DFT results

According to DFT (PBE), CuScS2 [P3m1] has a rigidity modulus of 38 GPa and a Young's modulus E of 99 GPa.

According to r2SCAN linear response, mean field, Cs₂CoFe₂O₆ (cesium cobalt iron oxide) [I4̄2d, no. 122] has a molecular-field Néel point from a linear-response calculation of 2152 K.

According to r2SCAN meta-GGA, cubic perovskite PbMoO₃ [Pm3̄m, no. 221] has a volume per atom of 12.9 Å³/atom.

At the DFT (PBE) level, the Ce-Rh compound CeRh [Cmcm, no. 63] shows a volume per atom of 22.0 Å³/atom.

According to HSE06 hybrid DFT, defect chalcopyrite cadmium thioaluminate [I4̄, no. 82] has a calculated lowest direct bandgap of 4.00 eV. Experiment gives CdAl2S4 (I-4) a band gap of 4.2 eV (tetragonal, approximate).

According to r2SCAN+rVV10 with independent particles and HSE06's gap, ordered HgBr₀.₅Cl₀.₅ [I4mm, no. 107] (gap: HSE06, wavelength: 589, thickness: 500) has a spread in the absorption edge across light polarizations of 0.02 eV, a linear absorption coefficient at a wavelength of 589 nm of 0.00 per μm, a maximum theoretical power conversion efficiency (PCE) of a solar absorber layer 500 nm thick of 0.3 %, an independent-particle electronic dielectric constant of 5.36 and an Abbe number of 11.6.

According to HSE06 hybrid DFT, Na2GaBO4 [I-4] has a calculated lowest direct bandgap of 5.88 eV.

At the HSE06 hybrid DFT level, strontium tungstate (SrWO₄) [I4̄2m, no. 121] shows a calculated VBM–CBM gap of 6.25 eV.

At the PBE+U level, Mn₂CrTaO₆ (manganese chromium tantalum oxide) [R3, no. 146] shows a net magnetization of 0.00 μ_B/atom.

At the HSEsol level, ordered KBr₀.₅Cl₀.₅ [R3m, no. 160] shows a net magnetization of 0.00 μ_B/atom.

At the r2SCAN meta-GGA level, ZnTc2O6 [P42/mnm] shows a maximum local moment m_max of 1.18 μB, a μ_0M_s of 0.00 T and a magnetic energy difference ΔE = E_other − E_FM (lowest-energy other order) of -39 meV per magnetic atom.

According to r2SCAN meta-GGA, Cs₂Fe₂AuO₃ (cesium iron gold oxide) [P6₃, no. 173] has a density of 5.43 g cm⁻³ and a cohesive energy (E_coh) of 4.08 eV atom⁻¹.

At the HSE06 hybrid DFT level, Fe3 Ge1 O12 Sm4 [P1̄, no. 2] shows a volume per atom of 11.6 Å³/atom.

At the an optimally tuned hybrid (PBE-based) level, B1 K1 O4 Si1 [P6₃, no. 173] shows a calculated smallest vertical gap minus fundamental gap at the optimally tuned hybrid level of 0.09 eV, a tuned fraction of short-range exact exchange of 36.5 % and a spread of the Wannier function used for tuning of 1.34 Å².

According to DD-r2SCANH, Li2 S3 Si1 [Cmc2₁, no. 36] has a calculated VBM–CBM gap of 5.05 eV.

At the r2SCAN meta-GGA level, La₂Ni₂I (lanthanum nickel iodide) [C2/m, no. 12] shows a net magnetization of 0.05 μ_B/atom.

At the HSE06 hybrid DFT level, LuHfTaO₆ (lutetium hafnium tantalum oxide) [Cc, no. 9] shows a formation energy per atom of -3.42 eV atom⁻¹.

At the r2SCAN meta-GGA level, the Zr-Tc-Fe compound Zr₂TcFe₃ [P6₃/mmc, no. 194] shows a formation energy per atom of -0.22 eV atom⁻¹.

According to DFT (PBE), RbTlSe₂ (rubidium thallium selenide) [I4/mcm, no. 140] has a calculated lowest direct bandgap of 1.13 eV.

At the r2SCAN meta-GGA level, Co2RhO6 [P-31m] shows a volume per atom of 10.7 Å³/atom.

At the r2SCAN+rVV10 level, Ba1 Cu1 F1 Se1 [P4/nmm, no. 129] shows a density of 6.19 g cm⁻³, an energy relative to the most stable decomposition products of -31 meV/atom and a cohesive energy (E_coh) of 4.76 eV atom⁻¹.

According to r2SCAN meta-GGA, PtIn [P6/mmm] has a bulk modulus of 139 GPa.

At the a Pourbaix diagram (r2SCAN, with tabulated energies of ions and oxides) level, K₂UTcO₆ (potassium uranium technetium oxide) [Fm3̄m, no. 225] (pH: 7) shows an energy above the Pourbaix hull at pH = 7 and E = 1.23 V of 0.31 eV atom⁻¹ and a fraction of non-O, non-H atoms dissolved or released as gas at pH 7 and 1.23 V of 75 %.

According to r2SCAN+rVV10, K2NaReH6 [Fm-3m] has a density of 3.61 g cm⁻³, an energy relative to the most stable decomposition products of 165 meV/atom and a cohesive energy (E_coh) of 2.65 eV atom⁻¹.

According to PET-OMat, Ca₂Fe₃O₈ (calcium iron oxide) [C2, no. 5] (temperature: 800) has an average linear CTE (300–800 K, MD with a universal MLIP) of 13.9 ppm/K.

At the r2SCAN meta-GGA level, CeRuSn [C2/m] shows a volume per atom of 22.9 Å³/atom.

According to r2SCAN+rVV10, Tl2Ag2HfSe4 [C2/m] has a density of 8.35 g cm⁻³, an energy relative to the most stable decomposition products of 22 meV/atom and a cohesive energy (E_coh) of 3.88 eV atom⁻¹.

At the r2SCAN meta-GGA level, CoBeB₂ (cobalt beryllium boride) [Pmc2₁, no. 26] shows a formation energy per atom of -0.09 eV atom⁻¹.

According to DFT (PBE), aluminum arsenide (AlAs) has a formation energy per atom of -0.49 eV atom⁻¹. Experimentally, AlAs (F-43m) has a formation enthalpy of -116.3 kJ/mol (cubic, 298 K).

According to r2SCAN meta-GGA, Co1 Na2 O8 P2 Sr1 [P2₁/c, no. 14] (remark: the magnetic order is undecided) has a net magnetization of 0.00 μ_B/atom.

At the r2SCAN meta-GGA level, Rb₃MgPd₂F₉ (rubidium magnesium palladium fluoride) [P4/mmm, no. 123] shows a maximum local moment m_max of 1.23 μB, a μ_0M_s of 0.00 T and a magnetic energy difference ΔE = E_other − E_FM (lowest-energy other order) of -353 meV per magnetic atom.

At the HSE06 hybrid DFT level, RbRa₂Nb₃O₁₀ (rubidium radium niobium oxide) [P4/mmm, no. 123] shows a formation energy per atom of -2.80 eV atom⁻¹.